formula; symmetry; case; expt.; theory; result
Tl4CdBr6; Im-3m; -; -; G0W0 with spin-orbit coupling; calculated band-gap energy 4.11 eV
AsCs2GeSb; Pbam; -; -; r²SCAN+rVV10; atomic volume 39.8 Å3/atom
AlCl4Rb; Fddd; -; -; r²SCAN+rVV10; ΔHf -2.08 eV per atom
CaNaSb; P6_3/mmc; -; -; r²SCAN+rVV10; static k value 17.8
AgBrIn2S3; Ima2; temperature: 300; -; Boltzmann equation in PET-MAD, on a structure that the potential relaxed and DFT didn't; "average lattice thermal conductivity at room temperature from the Boltzmann transport equation with a machine-learned potential 1.10 W/(m·K); κL along the highest-κL direction (BTE, MLIP, 300 K) 1.23 W/(m·K); κL along the lowest-κ direction at room temperature (MLIP, BTE) 0.96 W/(m·K); κph anisotropy ratio (max/min, 300 K, MLFF + BTE) 1.28; average isotopically pure lattice thermal conductivity at room temperature (BTE, machine-learning potential) 1.10 W/(m·K); mean frequency-normalised phonon linewidth at room temperature from MLIP-based Boltzmann transport 5.2 %"
Na2Se4SiZn; Pc; -; -; HSE06; calculated minimum direct energy gap 3.28 eV
ReVW; P4mm; -; -; r2SCAN; net spin moment 0.00 μB/atom
TiSe; P-6m2; -; -; r2SCAN; "calculated density 6.16 g cm⁻³; energy above the convex hull of competing phases -21 meV per atom; cohesive energy of the solid 4.89 eV per atom; N(EF) 0.17 per eV per atom"
H2LaNiPb; P6_3/mmc; -; -; r2SCAN; mean Ni 2p3/2 core-level shift due to screening -0.07 eV
HRhV3; P4_2/mmc; -; -; r²SCAN+rVV10; "highest Γ-point phonon frequency without LO–TO splitting 1702 cm-1; wavenumber of the softest optical phonon 128 cm-1; vibrational frequency of hydrogen moving in phase with its own copies 1409 cm-1"
Na2LiP; P63/mmc; -; -; r2SCAN; ΔHf -0.58 eV per atom
Be2HSi3Th3; P-62m; -; -; r2SCAN; "calculated density 7.59 g cm⁻³; energy above the convex hull of competing phases 51 meV per atom; cohesive energy of the solid 5.28 eV per atom; N(EF) 0.37 per eV per atom"
alpha-AlCl4Cu; -; -; -; optB86b-vdW; net spin moment 0.00 μB/atom
PbSe4Sr3; I4/mmm; -; -; r²SCAN+rVV10; ΔHf -1.96 eV per atom
NaSiC2; P-3m1; gap: HSE06, wavelength: 589, thickness: 500; -; r²SCAN with independent particles and HSE06's gap, where absorption reaches 1 per μm; photon energy at which the absorption coefficient reaches 1 μm⁻¹ 1.94 eV
α-MoTe2; -; -; band gap = 1.0 eV (2H); optB86b-vdW; calculated band-gap energy 0.71 eV
CsInO; C2/m; -; -; r²SCAN+rVV10; net spin moment 0.00 μB/atom
Mg7O18Te3Zn2; C2/c; -; -; r2SCAN; calculated minimum direct energy gap 3.07 eV
IrPS; Pca2_1; temperature: 300; -; Boltzmann equation in r²SCAN; average lattice thermal conductivity at room temperature (r2SCAN) 51.5 W/(m·K)
antiperovskite Fe3SnN; Pm-3m; -; -; PBE; atomic volume 11.8 Å3/atom
AlCo2Mn; Fm-3m; -; AlCo2Mn (alloy, Pm-3m): formation enthalpy = -110.4 kJ/mol (298 K, high-temperature direct synthesis calorimetry); r2SCAN; ΔHf -0.36 eV per atom
In12PdY4; Im-3m; -; -; r2SCAN; net spin moment 0.00 μB/atom
MgHgPO4; C2/c; -; -; the Bethe-Salpeter equation (on r²SCAN's bands); "BSE-calculated electron–hole binding energy of the lowest-lying spin-singlet exciton 1.086 eV; energy offset ΔE of the lowest optically bright exciton from the lowest singlet state 19 meV; energy of the first non-dark singlet exciton relative to the lowest singlet 0.000 meV; total oscillator strength of the lowest bright exciton 2.81 per nm³; polarization-maximized oscillator strength of the lowest bright excitonic transition 8.4 per nm³; exciton singlet–triplet splitting 577.5 meV"
Li2Cd2AlP3; Imm2; -; -; r2SCAN; "calculated density 3.87 g cm⁻³; energy above the convex hull of competing phases 23 meV per atom; cohesive energy of the solid 2.97 eV per atom"
La5NaO18Ti5; R3; -; -; r2SCAN; "calculated density 5.90 g cm⁻³; energy above the convex hull of competing phases 10 meV per atom; cohesive energy of the solid 6.82 eV per atom"
BaFI; Pnma; -; -; r2SCAN; ΔHf -3.16 eV per atom
Y2(O2)3; R-3c; -; -; r²SCAN+rVV10; calculated band-gap energy 4.08 eV
stibnite (S3Sb2); -; -; -; r²SCAN+rVV10; "frequency of the lowest Γ-point optical mode 24 cm-1; maximum zone-center phonon frequency with LO-TO splitting 345 cm-1; average frequency ω_avg of the polar lattice vibrations 63 cm-1"
GePtSe; Pca2_1; -; -; r2SCAN; electron effective mass 0.19 mₑ
Sb2O3; Fd-3m; -; volume = 17.34 Å³/atom (diffraction); r2SCAN; atomic volume 18.0 Å3/atom
anatase HfO2; -; -; HfO2 (P21/c): volume = 11.53 Å³/atom (diffraction); HSE06; atomic volume 14.1 Å3/atom
GaHg2LiS4; I-42m; -; -; r2SCAN; net spin moment 0.00 μB/atom